crystal & symmetry & case & theory & remark & result & lab value \\
\hline
NaYO2 & P63/mmc & - & vdW-DF-cx & - & volume 14.1 Å3/atom & NaYO2 (C2/c): volume 13.62 Å³/atom (diffraction) \\
NbCoPb & F-43m & lattice fixed to that of NbIrPb & HSE06 & without LO-TO splitting & highest Γ-point phonon frequency 201 cm-1 & - \\
Cu2Ta3 & P-3m1 & - & EAM (force field) & - & volume 16.2 Å3/atom & - \\
V3Nb3Pt2 & Pmm2 & - & r²SCAN & - & density of states within about 0.2 eV of the Fermi energy 1.369 states/eV per atom & - \\
PtTeCl2 & P-1 & - & r2SCAN+rVV10 & - & electron effective mass m* 0.57 m₀ & - \\
Mg2SSe & R-3m & - & GLLB-SC & - & computed energy band gap 4.20 eV & - \\
V4PtZn & P4/mmm & - & BEEF-vdW & - & minimum optical phonon frequency ω_min at the Γ point (imaginary modes negative) 57.30 cm-1 & - \\
NaMnCl3 & R-3 & under biaxial strain of -3% in the (11-20) plane & PBEsol & - & computed energy band gap 1.95 eV & - \\